Computed values

## FeRhPdNi in Pmmm, No. 47
PET-OMat-S (machine-learned potential) results
remark: without LO-TO splitting
highest Γ-point phonon frequency: 231 cm-1

## Li2AsPS6 in Cm, No. 8, +2% biaxial strain in the (100) plane
GW (G0W0@PBE) results
calculated bandgap: 2.96 eV

## MgZnO2 in Cmmm, No. 65, +0.8% biaxial strain in the (001) plane
GGA-PBE results
E(ε) − E(0): 0.683 meV/atom
half-trace of the in-plane stress tensor (compression negative): 1.105 GPa

## silicon, isolated sheet
GGA-PBEsol results
work function φ: 4.65 eV

## platinum monobismuthide in Pm-3m, No. 221
PET-OMat-S (machine-learned potential) results
Debye characteristic temperature from elastic data: 114.8 K
measured: PtBi (P63/mmc): Debye temperature 157.6 K (single crystal, calorimetric, T^3 term of the low-temperature heat capacity in 0.1 T)

## Na4Mn2O5 in Fddd, No. 70
r2SCAN meta-GGA results
net magnetization: 0.00 μB/atom

## Fe3N in P6322, +2% biaxial strain in the (11-20) plane
TPSS results
net magnetization: 1.54 μB/atom
measured: unstrained Fe3N (ε, P6322): saturation moment per atom 1.5 μB

## HfTaSe4, isolated sheet, +1% uniaxial strain in its plane, at right angles to a shortest lattice vector
PET-OMat-S (machine-learned potential) results
E(ε) − E(0): 0.867 meV/atom
2D uniaxial stress σ (positive in tension): 0.707 N/m

## HfZr2Ti3N6 in C2/m, No. 12, -1.5% biaxial strain in the (001) plane
r2SCAN meta-GGA results
calculated bandgap: 0.00 eV

## WReTe4 in P-6m2, No. 187, at 4 GPa
DFT-LDA results
volume per atom: 22.3 A^3/atom

## inverse Heusler Mn2CoAl
PBE0 results
remark: doubtful
largest atomic spin magnetic moment: 3.718 μB

## cobalt dioxide, isolated sheet, +3.2% uniaxial strain in its plane, at right angles to a shortest lattice vector, other dimensions held
WC results
average DOS within approximately ±0.2 eV of the Fermi level: 0.691 states/eV per atom
degree of spin polarisation around EF: -81.63 %
largest atomic spin magnetic moment: 0.740 μB

## TaNbW2Se8 in Pmm2, No. 25
PBE+D3(BJ) results
average DOS within approximately ±0.4 eV of the Fermi level: 0.377 states/eV per atom

## Sn4C3Ge in P-4m2, No. 115
r2SCAN meta-GGA results
remark: doubtful: it includes the strain energy of another functional's geometry
formation energy from the elements: 0.70 eV/atom

## In2PSb in R3m, No. 160
GGA-PBE results
volume per atom: 31.3 A^3/atom

## LuNi4P2 in P42/mnm
DFT-LDA results
remark: doubtful: it includes the strain energy of another functional's geometry
formation energy from the elements: -0.93 eV/atom

## aluminum nitride
r²SCAN+rVV10 results
softest optical mode frequency at q = 0 (negative if unstable): 249.3 cm-1

## tin selenide, isolated sheet
GGA-PBE results
electron affinity: 3.41 eV

## SnGeO4 in Cmmm
WC results
remark: without LO-TO splitting
highest Γ-point phonon frequency: 757 cm-1

## HgGeO3 in R32, at 3 GPa
GGA-PBEsol results
volumetric strain: -1.739 %

## Sn2GeC in P-4m2, No. 115, -1% biaxial strain in the (001) plane
GGA-PBEsol results
mean Fermi velocity ⟨vF⟩: 3.979 10⁵ m/s
E(ε) − E(0): 1.807 meV/atom
half-trace of the in-plane stress tensor (compression negative): -1.233 GPa

## Si7C6Ge in R3m, No. 160, at 1.5 GPa
rev-vdW-DF2 results
average DOS within approximately ±0.4 eV of the Fermi level: 0.125 states/eV per atom

## GaBP2 in R3m, No. 160
PW91 results
C13: 43.23 GPa
C33: 256.2 GPa
C44: 65.95 GPa
VRH Poisson's ratio: 0.204
calculated Vickers hardness (empirical relation): 11.10 GPa
vL (polycrystal): 7.399 km s⁻¹

## Cd2AlIn3O8 in R-3m
GGA-PBE results
calculated bandgap: 1.07 eV

## tantalum pentoxide in Pmm2, No. 25, +1.5% shear strain between [001] and [100]
r2SCAN meta-GGA results
mean distance to the closest neighbouring atom: 1.933 angstrom
shortest center-to-vertex distance in the O coordination polyhedron: 1.917 angstrom
maximum first-shell bond length around oxygen: 2.144 angstrom

## Mg2TeSe in P-6m2, No. 187
HSEsol+SOC results
calculated Eg^dir: 1.718 eV

## hcp rubidium in P63/mmc, No. 194
WC results
average DOS within approximately ±0.2 eV of the Fermi level: 0.907 states/eV per atom

## MgZnGe2O6 in R3, No. 146
rigid-ion Morse (force field) results
GH: 89.67 GPa
VRH-averaged elastic modulus E: 232.3 GPa
C11: 383.4 GPa
C12: 147.9 GPa
C13: 88.78 GPa
C33: 309.0 GPa

## Si2CGe in P3m1, No. 156
LAK results
average DOS within approximately ±0.2 eV of the Fermi level: 0.139 states/eV per atom

## InGaAlAs3 in P3m1, No. 156
GFN1-xTB (tight binding) results
remark: without LO-TO splitting
highest Γ-point phonon frequency: 341 cm-1

## 4H-SiC in P63mc, -1.5% biaxial strain in the (0001) plane
GFN1-xTB (tight binding) results
E(ε) − E(0): 8.015 meV/atom
half-trace of the in-plane stress tensor (compression negative): -7.746 GPa

## CsGdCdTe3 in Cmcm, No. 63
PBE+U results
largest atomic spin magnetic moment: 6.880 μB